First-principles data

* Ba2Zn2BiSbF2 [P4mm]: PET-MAD-S 1.6 (machine-learned potential) (remark: without LO-TO splitting) ω_max(Γ) 238 1/cm
* monoclinic S2 Se4 V2 W1 [Cm]: MS0 net spin moment 0.2 μB per atom
* zinc blende cadmium(II) telluride, +3% uniaxial strain along [001], other dimensions held: DFT-r2SCAN average nearest-neighbour interatomic distance 2.869 angstrom, shortest Te–X distance (X in the first shell) 2.869 angstrom, distance from Te to its farthest first-shell neighbor 2.869 angstrom
* Ti4C2PSe [P-6m2]: DFT-PBEsol lowest zone-center optical phonon frequency (negative if imaginary) 151.5 1/cm, phonon-limited in-plane resistivity ρ_ab at 300 K 21.46 μΩ cm, c-axis resistivity due to electron-phonon scattering at 300 K 41.24 μΩ cm, electron-phonon coupling constant λ 0.288, electron mean free path λ (300 K) 7.072 nm
* orthorhombic Hf2 N1 Nb1 [Cmmm]: DFT-HSE06 volume per atom 16 Å3/atom
* MgAg2SnSe4 [I-42m], +1% biaxial strain in the (100) plane, other dimensions held: DFT-HSE06 theoretical E_g 1.0 eV
* CaCo2Si2 [I4/mmm], -1.2% biaxial strain in the (001) plane: DFT (LDA) D(E) averaged from about 0.2 eV below to about 0.2 eV above E_F 0.412 states/eV per atom, strain-induced change in total energy 3.733 meV per atom, average in-plane stress (tensile positive) -3.459 GPa
* tetragonal Au2 Ge2 La1 [I4/mmm]: HISS theoretical E_g 0.0 eV
* monoclinic As2 Nb3 P2 Ta1 [Cm], -1.2% biaxial strain in the (001) plane: DFT-r2SCAN theoretical E_g 0.0 eV
* monoclinic Hf1 S3 Te3 Zr2 [Cm]: HSE06+D3(BJ) theoretical E_g 0.0 eV
* rhombohedral Cd3 Mg2 Te5 [R3m], -3% biaxial strain in the (10-10) plane: DD-r2SCANH theoretical E_g 2.3 eV; vs measured: Cd0.6Mg0.4Te (alloy, F-43m): band gap = 2.35 eV (film, 5 K)
* brownmillerite Sr₂In₂O₅, +1.2% biaxial strain in the (100) plane: MACE-MPA-0 (machine-learned potential) strain-induced change in total energy 2.077 meV per atom, average in-plane stress (tensile positive) 1.694 GPa